First-principles data

rocksalt SrTe [Fm-3m] | optB88-vdW | G (polycrystalline average) 22.1 GPa | Young's modulus (isotropic average) 54.8 GPa | Poisson's ratio (polycrystalline average) 0.241 | elastic stiffness c11 85.4 GPa | elastic stiffness c12 10.3 GPa | elastic stiffness c13 10.3 GPa
Bi<sub>2</sub>Ga<sub>4</sub>O<sub>9</sub> [Pbam] | LDA | G (polycrystalline average) 55.6 GPa | Young's modulus (isotropic average) 141 GPa | Poisson's ratio (polycrystalline average) 0.273 | elastic stiffness c11 134 GPa | elastic stiffness c12 78.5 GPa | elastic stiffness c13 63.0 GPa
Co2SiO4 [Pnma] | r²SCAN+D4 | G (polycrystalline average) 62.0 GPa | Young's modulus (isotropic average) 164 GPa | Poisson's ratio (polycrystalline average) 0.323 | elastic stiffness c11 202 GPa | elastic stiffness c12 107 GPa | elastic stiffness c13 111 GPa [expt.: shear modulus 62 GPa (olivine, single crystal, 298 K, Hill average of single-crystal constants, resonance), Poisson's ratio 0.317 (300 K, isotropic aggregate average, from elastic constants)]
alpha-Al<sub>2</sub>O<sub>3</sub> | vdW-DF-cx | G (polycrystalline average) 154 GPa | Young's modulus (isotropic average) 382 GPa | Poisson's ratio (polycrystalline average) 0.236 | elastic stiffness c11 467 GPa | elastic stiffness c12 154 GPa | elastic stiffness c13 116 GPa [expt.: shear modulus 162 GPa (corundum), Young's modulus 370 GPa (ceramic, sintered), Poisson's ratio 0.27 (sapphire, 293 K), C11 497.35 GPa (trigonal, single crystal, 300 K), C12 163.6 GPa (single crystal, 300 K), C13 111 GPa (corundum, single crystal, 293 K, ultrasonic)]
phenakite (Be<sub>2</sub>O<sub>4</sub>Si) | B3LYP | G (polycrystalline average) 106 GPa | Young's modulus (isotropic average) 267 GPa | Poisson's ratio (polycrystalline average) 0.260 | elastic stiffness c11 330 GPa | elastic stiffness c12 133 GPa | elastic stiffness c13 86.1 GPa [expt.: shear modulus 98.9 GPa (phenacite, single crystal, 298 K, isotropic average), C11 341.9 GPa, C12 148 GPa (phenacite, single crystal, 298 K), C13 136 GPa (phenacite, single crystal, 298 K)]
rocksalt ClLi [Fm-3m] | r²SCAN+D3 | G (polycrystalline average) 26.5 GPa | Young's modulus (isotropic average) 64.4 GPa | Poisson's ratio (polycrystalline average) 0.213 | elastic stiffness c11 68.5 GPa | elastic stiffness c12 21.9 GPa | elastic stiffness c13 21.9 GPa [expt.: shear modulus 20.04 GPa (rock salt, 300 K, Hill average of measured single-crystal constants, ultrasonic pulse), Young's modulus 47.97 GPa (NaCl structure, polycrystal, 298 K, Voigt-Reuss-Hill average of single-crystal constants, from single-crystal elastic constants), Poisson's ratio 0.248 (NaCl structure, polycrystal, 298 K, Voigt-Reuss-Hill average of single-crystal constants, from single-crystal elastic constants), C11 49.4 GPa (300 K), C12 23.1 GPa (single crystal, 295 K)]
ClFeO [Pmmn] | HSEsol | G (polycrystalline average) 16.8 GPa | Young's modulus (isotropic average) 41.4 GPa | Poisson's ratio (polycrystalline average) 0.233 | elastic stiffness c11 152 GPa | elastic stiffness c12 51.1 GPa | elastic stiffness c13 2.4 GPa
orthorhombic B<sub>2</sub>Os | BLYP | G (polycrystalline average) 154 GPa | Young's modulus (isotropic average) 389 GPa | Poisson's ratio (polycrystalline average) 0.266 | elastic stiffness c11 485 GPa | elastic stiffness c12 149 GPa | elastic stiffness c13 112 GPa [expt.: Young's modulus 410 GPa]
NaCl-type INa | rev-vdW-DF2 | G (polycrystalline average) 9.81 GPa | Young's modulus (isotropic average) 24.7 GPa | Poisson's ratio (polycrystalline average) 0.257 | elastic stiffness c11 36.4 GPa | elastic stiffness c12 7.2 GPa | elastic stiffness c13 7.2 GPa [expt.: shear modulus 8.56 GPa (rock salt, single crystal, 298 K, Hill average of single-crystal constants, ultrasonic pulse), Young's modulus 22 GPa, Poisson's ratio 0.272 (isotropic average of measured elastic constants), C11 30.25 GPa, C12 8.8 GPa (295 K)]
L12 Ni<sub>3</sub>Si | r²SCAN+rVV10 | G (polycrystalline average) 121 GPa | Young's modulus (isotropic average) 312 GPa | Poisson's ratio (polycrystalline average) 0.290 | elastic stiffness c11 358 GPa | elastic stiffness c12 192 GPa | elastic stiffness c13 192 GPa [expt.: Young's modulus 139.3 GPa]
B2 TiCo [Pm-3m] | r²SCAN+D4 | G (polycrystalline average) 90.7 GPa | Young's modulus (isotropic average) 230 GPa | Poisson's ratio (polycrystalline average) 0.266 | elastic stiffness c11 281 GPa | elastic stiffness c12 105 GPa | elastic stiffness c13 105 GPa [expt.: shear modulus 54 GPa, Young's modulus 143 GPa, C11 203 GPa (rectangular parallelepiped resonance), C12 129 GPa (rectangular parallelepiped resonance)]
hexagonal La<sub>2</sub>O<sub>3</sub> [P-3m1] | LAK | G (polycrystalline average) 39.5 GPa | Young's modulus (isotropic average) 107 GPa | Poisson's ratio (polycrystalline average) 0.349 | elastic stiffness c11 203 GPa | elastic stiffness c12 119 GPa | elastic stiffness c13 82.1 GPa